{"compound": "Ni2SiP5", "space_group": "C2/m", "system": "(001) surface, no spin", "method": "r2SCAN meta-GGA", "work function φ [eV]": 5.29}
{"compound": "Ba₄In₃TcO₁₂", "space_group": "Im-3m", "method": "r2SCAN meta-GGA", "mass density [g/cc]": 6.71, "decomposition energy ΔEd (compound minus competing phases) [meV per atom]": -20, "E_coh per atom [eV/atom]": 5.10}
{"compound": "TaNi2Ru", "space_group": "Cmcm", "system": "(010) surface", "method": "r2SCAN meta-GGA", "surface energy γ [J/m²]": 2.57}
{"compound": "BaPb₂Hf₂S₇", "space_group": "Cmc2₁", "method": "HSE06 with spin-orbit coupling", "theoretical bandgap energy [eV]": 1.89}
{"compound": "NiTeO₃", "space_group": "P6₃", "method": "r2SCAN+U", "rigidity modulus [GPa]": 34, "Young's modulus [GPa]": 85}
{"compound": "LuTa₄Re₃Os₂(11-20) surface", "space_group": "R-3m", "method": "r2SCAN meta-GGA", "work function φ [eV]": 4.58}
{"compound": "Ni₆CdZnB₄", "space_group": "Cm", "method": "r2SCAN meta-GGA", "mass density [g/cc]": 8.20, "decomposition energy ΔEd (compound minus competing phases) [meV per atom]": 33, "E_coh per atom [eV/atom]": 4.83, "N(EF) [per eV per atom]": 0.34}
{"compound": "K₂Ni₇O₁₄", "space_group": "P-1", "method": "r2SCAN+U", "volume [Å3/atom]": 13.3}
{"compound": "hexagonal Mg₂Ni", "method": "r2SCAN meta-GGA", "net spin moment [μB/atom]": 0.00}
{"compound": "Hf₃Mo₂Si₃", "space_group": "P6₃/mcm", "method": "r2SCAN meta-GGA", "formation energy from the elements [eV/atom]": -0.72}
{"compound": "Y₂NiSiCl₂", "space_group": "P3m1", "method": "r2SCAN+rVV10", "remark": "the magnetic order is undecided", "net spin moment [μB/atom]": 0.09}
{"compound": "La₂RuRhGe₂", "space_group": "P-4m2", "method": "r2SCAN meta-GGA", "net spin moment [μB/atom]": 0.00}
{"compound": "Cs₃Sc₈Zr₄O₈N₈", "space_group": "P321", "method": "r2SCAN+rVV10", "formation energy from the elements [eV/atom]": -2.66}
{"compound": "Mg₁₁Zn₄TiS₁₆", "space_group": "I4/mmm", "method": "r2SCAN meta-GGA", "volume [Å3/atom]": 17.3}
{"compound": "Y7Sc4VN12", "space_group": "Cm", "method": "r2SCANh", "volume [Å3/atom]": 13.1}
{"compound": "Na₈Ba₃SrMg₄(PO₄)₈", "space_group": "P-3", "method": "DFT (PBEsol)", "bulk modulus B0 [GPa]": 84}
{"compound": "skutterudite CoAs₃", "system": "hydrogen interstitial", "method": "r2SCAN meta-GGA", "binding energy Eb of one inserted H atom [eV]": -0.95, "lattice volume expansion due to a single hydrogen interstitial [Å3]": 5.7, "net cell magnetic moment change ΔM for one added H atom [Bohr magnetons]": 0.94}
{"compound": "BaLa₄As₄S", "space_group": "I4/mmm", "method": "r2SCAN+rVV10", "bulk modulus B0 [GPa]": 65}
{"compound": "TiO₂-B", "method": "r2SCAN meta-GGA", "bulk modulus B0 [GPa]": 199, "measured": "TiO2 (P42/mnm): bulk modulus = 213 GPa (Hill average of measured elastic constants)"}
{"compound": "SiP₂O₇", "space_group": "P6₃/m", "method": "r2SCAN+rVV10", "mass density [g/cc]": 2.93, "decomposition energy ΔEd (compound minus competing phases) [meV per atom]": 12, "E_coh per atom [eV/atom]": 5.73, "measured": "SiP2O7 (AIII, monoclinic, P21/c): density = 3.046 g/cm³ (single crystal, X-ray density, X-ray diffraction)"}
{"compound": "Ba₃H₂Si₂O₆(01-15) surface", "space_group": "R-3m", "method": "r2SCAN+rVV10", "ionization energy (IE) calculated with a semilocal XC functional [eV]": 5.73, "CBM depth below vacuum (semi-local functional) [eV]": 0.87}
{"compound": "ZnTi₂O₄(110) surface", "space_group": "P4₁2₁2", "method": "learned potential, on a structure that it relaxed and DFT didn't", "MLIP adsorption energy of N (MLIP-relaxed structure, no DFT relaxation) [eV]": 0.33}
{"compound": "Ca16BiSi7O31F", "space_group": "Cm", "method": "PBE0", "mass density [g/cc]": 3.29, "decomposition energy ΔEd (compound minus competing phases) [meV per atom]": 23}
{"compound": "Tl₃Hf₇TaSb₄S₂₄", "space_group": "P312", "method": "r2SCAN meta-GGA", "rigidity modulus [GPa]": 15, "Young's modulus [GPa]": 37}
{"compound": "CuZnBeGaS4", "space_group": "P2221", "system": "P on S's site", "method": "the study of a defect (r2SCAN+rVV10, against HSE06's band edges)", "defect formation energy at mid-gap under the most favorable growth conditions [eV]": 0.48, "acceptor-related emission peak energy [eV]": 1.68}
{"compound": "Zr₅In₄", "space_group": "P4/mmm", "method": "r2SCAN meta-GGA", "formation energy from the elements [eV/atom]": -0.39}
{"compound": "SrAl₂C₂", "space_group": "I4/mmm", "method": "r2SCAN meta-GGA", "net spin moment [μB/atom]": 0.00}
{"compound": "Ac₂MgGeO₆", "space_group": "R-3", "method": "HSE06 hybrid DFT", "theoretical bandgap energy [eV]": 5.84}
{"compound": "TiPdPtAl7", "space_group": "I4mm", "method": "r2SCAN meta-GGA", "net spin moment [μB/atom]": 0.00}
{"compound": "Hg₂CdSeS₂(100) surface", "space_group": "Imm2", "method": "r2SCAN meta-GGA", "surface energy γ [J/m²]": 0.28}
{"compound": "La₃ThW₆O₂₄", "space_group": "P-1", "method": "HSE06 hybrid DFT", "theoretical energy gap including spin-orbit interaction [eV]": 1.40, "mass density [g/cc]": 6.96, "decomposition energy ΔEd (compound minus competing phases) [meV per atom]": 33}
{"compound": "Si", "space_group": "Pbam", "method": "r2SCAN+rVV10", "net spin moment [μB/atom]": 0.00}